- Pt3Pd2Zn4 [P-3m1, no. 164], neutral Pd vacancy (VPd), 36-site supercell: HSE06 hybrid DFT density of states within about 0.4 eV of the Fermi level 0.234 states/eV per atom
- rock salt neodymium nitride (110) surface, film thickness 3.5 Å: HSE06 hybrid DFT (remark: doubtful) computed band gap 1.2 eV
- Hf2Co2Zn, (010)-oriented film, ~10 Å thick, indexed on the ordered crystal's axes, outermost Co replaced by Cu: DFT (PBEsol) density of states within about 0.2 eV of the Fermi level 0.909 states/eV per atom
- Fe3Pt2Pd (110) surface [P4/mmm, no. 123], film thickness 7.6 Å: EAM (force field) surface energy 2.3 J/m²
- Mo4Pd7Pt [C2]: r2SCAN meta-GGA volume 15 Å³ per atom
- TeAsCl, neutral Cl vacancy in a sheet, 36-atom cell: HISS (remark: doubtful) electron affinity 5.4 eV
- ZrV4Ru5 (110) surface [P4/mmm, no. 123], film thickness 4.2 Å: optB88-vdW (remark: doubtful) density of states within about 0.2 eV of the Fermi level 1.129 states/eV per atom
- Ag2Nb3Se6Te [Amm2, no. 38]: optB88-vdW (remark: doubtful: it includes the strain energy of another functional's geometry) formation energy -0.6 eV per atom
- Y2Tl2SSe3 [P3m1], neutral Y vacancy (next to 6 Se), 32-atom cell: r2SCAN meta-GGA mean outward shift of the defect site's first shell of neighbours 0.005 Å, largest shift of a host atom 0.855 Å
- InSnI3 (110) surface [C2/m, no. 12], film thickness 4.3 Å: DFT (PBEsol) electron affinity 3.4 eV
- cubic perovskite SrFeO3 [Pm-3m], Hf substituting for Sr, 1 in 7: DFT (PBEsol) density of states within about 0.4 eV of the Fermi level 0.340 states/eV per atom, spin polarisation near the Fermi level -46.33 %, net spin moment of the cell 22.26 μB, largest spin moment on one atom 2.657 μB
- AlB2, (11-20) film, about 8 Å thick, with Cd for the outermost Al: WC density of states within about 0.2 eV of the Fermi level 0.230 states/eV per atom
- La4GePTe2 [P2/m, no. 10], S incorporated on the P sublattice (SP), 1 out of 4: HSE06 hybrid DFT substitution energy -1.0 eV
- Hf4TaN4 (100) surface [I4/m, no. 87], film thickness 14.0 Å: r2SCAN meta-GGA density of states within about 0.2 eV of the Fermi level 0.342 states/eV per atom
- ordered K0.5Li0.5Br (010) surface [Cmcm, no. 63], film thickness 14.5 Å: DFT (PBEsol) surface energy 0.2 J/m²
- BaZnSe2 (101) surface [P42/m, no. 84], film thickness 12.8 Å: HSE03+SOC electron affinity 3.1 eV
- WMo3Se6Te2 [Imm2, no. 44]: r2SCANh computed widest gap near the Fermi level 1.306 eV, computed gap between filled and empty levels 1.306 eV
- NaPrTiO4 [P4/nmm, no. 129], S incorporated on the O sublattice (SO) (5-fold site), doped with 12.5% sulfur: DFT (PBEsol) lattice constant a 3.758 Å, lattice constant c 13.60 Å, mean distance from the doped site to its nearest neighbour 2.730 Å, change in volume per atom 8.068 %
- BaZn2Sb2 [Pnma], (010) surface, 6.7 Å film: r2SCAN meta-GGA electron affinity 3.2 eV
- Cs3VO2S2 (100) surface [Imm2, no. 44], film thickness 9.8 Å: PBEsol+U (remark: doubtful: it includes the strain energy of another functional's geometry) surface energy 0.2 J/m²
- ordered GeSe0.5Te0.5 [Cm, no. 8]: r2SCAN meta-GGA volume 26 Å³ per atom
- AuCoO2 [P63/mmc, no. 194], Mn incorporated on the Co sublattice (MnCo), 1 out of 8: DFT (PBEsol) (remark: doubtful: the moment doesn't fit the electron count, so bands are partly filled on this k-mesh) net spin moment of the cell 3.625 μB, largest spin moment on one atom 2.684 μB
- TiZrCN [R3m, no. 160], neutral C vacancy (VC), 28-site supercell: r2SCAN meta-GGA density of states within about 0.4 eV of the Fermi level 0.304 states/eV per atom
- MgAg2Cu [Fm-3m, no. 225]: MACE-MPA-0 (machine-learned potential) formation energy -0.1 eV per atom
- Ba3SiCl2 [Immm, no. 71], S incorporated on the Cl sublattice (SCl), 1 out of 10: DFT (PBEsol) (remark: doubtful: it relaxed to a cell whose proportions differ from the given one's by over 8%) substitution energy 0.2 eV
- IrIn2 [Fm-3m, no. 225]: r2SCAN+D3(BJ)-ATM+SOC density of states within about 0.4 eV of the Fermi level 0.466 states/eV per atom
- ScNbC2 [P63/mmc], (11-20) surface, 6.4 Å film: PET-MAD-S 1.6 (machine-learned potential) surface energy 2.6 J/m²
- Ba6FeCoC8 [P-1]: DFT (PBEsol) density 5.376 g/cm³, mean distance to the nearest neighbour 1.958 Å, lattice constant a 6.225 Å, lattice constant b 6.231 Å, lattice constant c 8.721 Å, mean distance from Co to its 2 nearest neighbours 1.816 Å
- Sc9ZrIn2 [P4/mmm, no. 123], Y incorporated on the Sc sublattice (YSc) (site 1 of 4), 1 out of 18: r2SCAN meta-GGA lattice constant a 4.537 Å, lattice constant c 13.92 Å, mean distance from the doped site to its 12 nearest neighbours 3.261 Å, change in volume per atom 1.286 %
- LiMgN [F-43m], (110) surface, 7.0 Å film: r2SCAN meta-GGA computed smallest direct gap 1.565 eV [experiment: bulk LiMgN (alloy, Fm-3m): band gap = 3.2 eV (photoacoustic spectroscopy)]
- Y2CuAgSe4 [Pm, no. 6]: HSE06 hybrid DFT density 5.546 g/cm³, mean distance to the nearest neighbour 2.586 Å, mean distance from Cu to its 4 nearest neighbours 2.502 Å, mean distance from Ag to its 4 nearest neighbours 2.658 Å
- InClBr2 [P1]: HSE06+D3 computed smallest direct gap 4.156 eV